Simulation summary

With r2SCAN, we obtain for CrIr₂Rh (space group I4̄m2, No. 119) a D(E) averaged from about 0.4 eV below to about 0.4 eV above E_F of 0.912 states/eV per atom, a spin polarisation near the Fermi level of 16.85 % and a maximum local spin moment of 2.311 μ_B. Calculations on a (101) slab of Nb₄WSi₃ (space group I4/mcm, No. 140) (slab thickness = 11.2 Å) with r2SCAN yield a mean nearest-neighbor separation of 2.588 Å, a film thickness (nucleus to nucleus) of 9.986 Å and a shortest interatomic distance d_min of 2.528 Å. With BEEF-vdW, we obtain for a (010) slab of Ca₂AgGaN (space group P2₁/m, No. 11) (slab thickness = 7.2 Å) a D(E) averaged from about 0.2 eV below to about 0.2 eV above E_F of 0.356 states/eV per atom. Calculations on MgHfNiZn (space group F4̄3m, No. 216) with PBEsol yield a D(E) averaged from about 0.4 eV below to about 0.4 eV above E_F of 0.524 states/eV per atom. Calculations on substitutional Sn on the Si site (Sn_Si) in Ca₂Pt₆Si₃ (space group P31m, No. 157) (1/9 substitution) with PET-OMat-S (machine-learned potential) yield an energy of substitution of 1.05 eV. Calculations on substitutional Lu on the Y site (Lu_Y) in wakefieldite (YVO₄) (1/6 substitution) with r2SCAN+rVV10 (remark: doubtful: it includes the strain energy of another functional's geometry) yield an energy of substitution of 0.33 eV. Calculations on a sheet of Mo2STe3 (space group C2/m) (2 layers) with rVV10 yield a cleavage energy of 0.49 J m-2. With WC, we obtain for Sb substituting for Se (site 1 of 2) in Li2BaSiSSe3 (space group Cm) (1 in 12) (remark: doubtful: it includes the strain energy of another functional's geometry) an energy of substitution of 2.99 eV. Experiment gives undoped Ca2FeOsO6 (P21/c) a band gap of 1.2 eV. With r2SCAN, we obtain for a neutral F interstitial in double perovskite Ca2FeOsO6 (space group P21/c) (40-atom cell) (remark: doubtful: the moment doesn't fit the electron count, so bands are partly filled on this k-mesh) a calculated largest gap near E_F of 0.391 eV and a calculated electronic gap between occupied and empty levels of 0.000 eV. With PET-OMat-S (machine-learned potential), we obtain for Cl substituting for B in Sc2Rh4Pt2B (space group I4/mmm) (1 in 4) an energy of substitution of 4.58 eV. Calculations on ordered Mg₀.₄Cd₀.₆Se₀.₄Te₀.₆ (space group Imm2, No. 44) with HSE06 yield a unit cell dimension a of 4.497 Å, a unit-cell edge length b of 4.501 Å, a lattice parameter c of 31.56 Å, a mass per unit volume of 4.817 g/cm³, a mean nearest-neighbor separation of 2.716 Å and a shortest interatomic distance d_min of 2.617 Å. With PBEsol, we obtain for a (100) slab of Ga₂AlN₂P (space group Imm2, No. 44) (slab thickness = 6.8 Å) a VBM depth below vacuum of 5.53 eV.